Computed values

| compound | symmetry | method | cell volume per atom [Å³ per atom] | measured |
|---|---|---|---|---|
| Sb2(SO4)3 (antimony trisulfate) | P21/c, monoclinic | DFT-r2SCAN | 13 | volume 12.96 Å³/atom (diffraction) |
| CuV2(NH3)2O6 | P2/c, monoclinic | r2SCAN+U | 10 | - |
| BaPbO2 | P21/c | DFT-r2SCAN | 20 | - |
| MnCoNiSb | F-43m, cubic | DFT-r2SCAN | 14 | - |
| TlAg2MoBr8 | P-1, triclinic | r2SCAN+U+rVV10 | 29 | - |
| CaInNpCl6 | P-31c | r2SCAN+U | 33 | - |
| LaMgRu | P-62m | DFT-r2SCAN | 22 | - |
| Cr4ZnGeN2 | P-6m2, hexagonal | DFT-r2SCAN | 12 | - |
| Zr3Ir2Sn3 | P-62m, hexagonal | DFT-r2SCAN | 20 | - |
| LaW8O24 | I4/mmm, tetragonal | r2SCAN+U | 14 | - |
| Cs2NaPu3O12 | R-3m, rhombohedral | r2SCAN+U | 18 | - |
| EuPb2Bi | P4/mmm, tetragonal | r2SCAN+rVV10 | 30 | - |
| Hg2TaF6 | Cmmm, orthorhombic | r2SCAN+rVV10 | 16 | - |
| (H3O)Nd(SO4)2 | P21/c, monoclinic | r2SCAN+rVV10 | 11 | volume 11.44 Å³/atom (293 K, diffraction) |
| Y3ScMg6 | P21/m, monoclinic | DFT-r2SCAN | 26 | - |
| C3N | Cmmm, orthorhombic | r2SCAN+rVV10 | 12 | - |